First-principles data

Calculations on ordered W0.5Mo0.5Te2 (P-6m2, no. 187) (+1% biaxial strain in the (0001) plane) with LDA+SOC yield a hole mass (harmonic mean over directions) of 0.376 m_e.
Calculations on ordered Mg0.5Zn2.5Sb2 (P-42m, no. 111) (at 1.5 GPa) with LDA yield a volume of 23.8 Å³/atom.
Calculations on K5NaSe3 (P-62m, no. 189) with PBEsol (remark: doubtful) yield a hole mass (harmonic mean over directions) of 1.169 m_e.
With PBE, we obtain for RuNi2Ga (Fm-3m, no. 225) a net magnetic moment of 0.30 μB/atom.
Calculations on VFe2Al (Fm-3m, no. 225) (-2% biaxial strain in the (110) plane) with WC (remark: without LO-TO splitting) yield a highest zone-center phonon frequency of 422 cm-1.
Calculations on Ta4AlGeC2 (P-6m2, no. 187) with AM05 yield a volume of 14.0 Å³/atom.
With PBE+U, we obtain for SrNiAlO4 (C2, no. 5) a volume of 14.4 Å³/atom.
With AM05, we obtain for GeZn3O4 (P3m1, no. 156) (remark: doubtful: it includes the strain energy of another functional's geometry) a formation energy of -1.20 eV/atom.
Calculations on hexagonal-diamond germanium (P6_3/mmc, no. 194) (at 3 GPa) with r2SCAN yield a volume of 22.0 Å³/atom. Experimentally, Ge (Fd-3m) at ambient pressure has a volume of 22.64 Å³/atom (298 K, diffraction).
Calculations on SrPbZrSnO6 (I-4) with vdW-DF-C09 (remark: doubtful) yield a hole mass (harmonic mean over directions) of 1.701 m_e.
Calculations on ordered W0.5Mo0.5Pt (Pm, no. 6) (+4.5% uniaxial strain along [001], other dimensions held) with PET-MAD-S 1.6 (machine-learned potential) yield an energy relative to the unstrained cell of 35.95 meV/atom and a uniaxial stress, positive in tension of 15.71 GPa.
Calculations on Cu3Au-type NaPb3 with PBEsol yield a lowest optical phonon at the zone centre (negative if imaginary) of 51.77 cm⁻¹.
Calculations on Hf4Ti2SiGeO16 (P-4m2, no. 115) with PET-OMat-S (machine-learned potential) yield a lowest optical phonon at the zone centre (negative if imaginary) of 71.03 cm⁻¹.
With PET-OMAD-S (machine-learned potential), we obtain for TiTaSiGe (Pmm2, no. 25) (+1.6% biaxial strain in the (010) plane) a volume of 15.8 Å³/atom.
With mBJ, we obtain for OsSnSe (Pmn2_1, no. 31) (remark: doubtful) a hole mass (harmonic mean over directions) of 1.055 m_e.
With PBEsol, we obtain for yavapaiite-type BaMoP2O8 (-2% uniaxial strain along [001]) (remark: doubtful) a density of states within about 0.4 eV of the Fermi level of 0.239 states/eV per atom and a spin polarisation near the Fermi level of 98.92 %.
With optB88-vdW, we obtain for Ca2MoFeSi2 (P-4m2, no. 115) (at 1.5 GPa) a computed band gap of 0.00 eV.
With RPBE, we obtain for Zr2VRu3Si3 (Amm2, no. 38) a density of states within about 0.2 eV of the Fermi level of 0.622 states/eV per atom, a spin polarisation near the Fermi level of 22.68 % and a largest spin moment on one atom of 0.979 μB.
Calculations on Au2Mg (I4/mmm, no. 139) with r2SCAN yield a computed band gap of 0.00 eV.
Calculations on ordered CdS0.8Se0.2 (Immm, no. 71) with PET-MAD-S 1.6 (machine-learned potential) yield a volume of 20.7 Å³/atom.
With PET-OMAD-S (machine-learned potential), we obtain for β-dimolybdenum nitride (+1.5% biaxial strain in the (001) plane) an energy relative to the unstrained cell of 7.708 meV/atom and a mean in-plane stress, positive in tension of 6.994 GPa.
Calculations on I-AuBr (I41/amd) (+3.6% shear strain between [001] and [100]) with PET-MAD-S 1.6+D3(BJ) (machine-learned potential) yield an energy relative to the unstrained cell of 0.144 meV/atom and a shear stress of 0.039 GPa.
Calculations on NiFe (Pm-3m) with PBE yield a density of 8.184 g/cm³, a mean distance to the nearest neighbour of 2.471 Å, a lattice constant a of 2.854 Å and a shortest distance from Ni to another atom of 2.471 Å. Experimentally, NiFe (tetrataenite, P4/mmm) has a density of 8.28 g/cm³.
Calculations on CaYCo4O7 (C2, no. 5) with PBE+U yield a net magnetic moment of 0.00 μB/atom.